First-principles data

| Formula | Symmetry | Method | Average volume per atom [Å3/atom] | observed |
|---|---|---|---|---|
| YMg2SbO6 | C2/m | r2SCAN meta-GGA | 13 | - |
| Ba5Bi6O18 | P1 | r2SCAN meta-GGA | 16 | - |
| Nb3Tc2Ru2Zn2 | I4/mmm | DFT (PBEsol) | 15 | - |
| W2N3 | P-62m | r2SCAN meta-GGA | 11 | - |
| CaB2C14 | Cmm2 | r2SCAN meta-GGA | 11 | - |
| ErCoH6 | R-3m | r2SCAN meta-GGA | 7 | - |
| DyHS | P4/nmm | r²SCAN+rVV10 | 15 | - |
| BeAl2GeN4 | I-4 | r2SCAN meta-GGA | 10 | - |
| Mg3InO4 | Pm-3m | r2SCAN meta-GGA | 11 | - |
| Y2MoO6 | Ccce | HSE06 hybrid DFT | 13 | Y2MoO6 (C2/c): volume 12.70 Å³/atom (diffraction) |
| MgV2SiO8 | I-42d | r²SCAN+U | 21 | - |
| alpha-LiGaO2 | - | r²SCANh | 9 | LiGaO2 (Pna21): volume 10.75 Å³/atom (diffraction) |
| CoScTe | F-43m | r²SCAN+rVV10 | 18 | - |
| TiTa3Te3I5 | R3m | r²SCAN+rVV10 | 29 | - |
| CsCu2VTe4 | Ama2 | r²SCAN+rVV10 | 31 | - |
| K2NaSbSeS3 | P2_1 | r²SCAN+rVV10 | 27 | - |
| Rb3K3NaMg7H8F13 | Pmm2 | r2SCAN meta-GGA | 13 | - |
| (BF3)(PF3) | P2_13 | r²SCAN+rVV10 | 15 | - |
| CrTaO4 | P2/c | r2SCAN meta-GGA | 11 | - |
| GeSiB23As23 | P3m1 | r²SCAN+rVV10 | 14 | - |
| InGa2Se4 | Cc | r²SCAN+rVV10 | 27 | - |
| Ti5CN4 | I4/m | r2SCAN meta-GGA | 10 | - |
| AlB2-type DyGa2 | - | r2SCAN meta-GGA | 21 | volume 20.70 Å³/atom (diffraction) |
| Ca3InO | Pm-3m | r2SCAN meta-GGA | 23 | - |